When AgInTe2 (I-42d) is measured, the band gap is 0.96 eV (chalcopyrite). Calculations on chalcopyrite AgInTe₂ with HISS+SOC yield a calculated energy gap of 1.01 eV.
Calculations on AgAlSiSe₄ (I-4) with GGA-PBEsol yield an ε(0) of 9.2.
Calculations on Mg₃HgS₂Se₂ (R3m) with r²SCAN yield a ρ_calc of 4.070 g/cm3, a mean NN distance of 2.515 Å, a lattice parameter a of 4.156 Å, a lattice parameter c of 40.55 Å and an average Mg-site bond length (4 nearest neighbors) of 2.536 Å.
With SCAN, we obtain for ZrIrCoAl (F-43m) (+2.4% biaxial strain in (001), no Poisson relaxation) a total magnetic moment per atom of 0.25 μB/atom.
With GGA-PBEsol, we obtain for FeSeS (Pmn2₁) ([010]–[001] shear strain: +1.5%) a frequency of the lowest Γ-point optical mode (negative values denote imaginary frequencies) of 164.4 cm⁻¹, an orientation-averaged phonon thermal conductivity at 300 K of 30.02 W/(m·K) and a directionally averaged lattice thermal conductivity at 300 K without isotope scattering of 33.53 W/(m·K).
Calculations on KRhSe2 (R-3m) with GGA-PBEsol yield a frequency of the lowest Γ-point optical mode (negative values denote imaginary frequencies) of 102.0 cm⁻¹.
Measurements on Na2WO4 (cubic spinel, Fd-3m) find a highest zone-centre phonon of 925 cm⁻¹ (powder, 300 K, Raman spectroscopy). With r²SCAN, we obtain for Na₂WO₄ (I-42m) (remark: without LO-TO splitting) a maximum zone-center phonon frequency (no LO-TO splitting) of 939 cm⁻¹.
With GGA-PBEsol, we obtain for CoNiCu (P4mm) a total magnetic moment per atom of 0.71 μB/atom.
Calculations on TiPTe (Immm) (with the lattice vectors of TiPSe) with GGA-PBEsol yield an electronic DOS in a window of about ±0.2 eV centered on the Fermi energy of 0.099 states/eV per atom.
Calculations on InScO₃ (R3c) with PET-MAD-S 1.6 (machine-learned potential) (remark: without LO-TO splitting) yield a maximum zone-center phonon frequency (no LO-TO splitting) of 640 cm⁻¹.
With GGA-PBEsol, we obtain for Mn3Ga2Al (Cmmm) (+3% shear strain between [010] and [001]) (remark: without LO-TO splitting) a maximum zone-center phonon frequency (no LO-TO splitting) of 339 cm⁻¹.
With HSE, we obtain for Ca2GaIO6 (R3) a frequency of the lowest Γ-point optical mode (negative values denote imaginary frequencies) of 100.6 cm⁻¹.
Calculations on VCo₃Se₄ (P-43m) with GGA-PBEsol yield an atomic volume of 17.9 Å³ per atom.
Calculations on Ba₂LuPO₆ (Fm-3m) (with the lattice vectors of Ba₂LuSbO₆) with GGA-PBEsol yield a frequency of the lowest Γ-point optical mode (negative values denote imaginary frequencies) of -51.92 cm⁻¹, a mean electronic dielectric constant ε∞ of 4.583, a static refractive index n(0) averaged over directions of 2.141 and a Δn (ne − no) of 0.000.
Calculations on wurtsalt ZnZrN₂ (P3m1) (at 2.5 GPa) with r²SCAN yield a volumetric change of -1.243 %.
With GGA-PBEsol, we obtain for MgTl₂SiSe₄ (I-42m) ((001) plane strained biaxially by +2%) an E(ε) − E(0) of 3.557 meV atom⁻¹ and an avg. in-plane stress (+ = tension) of 1.074 GPa.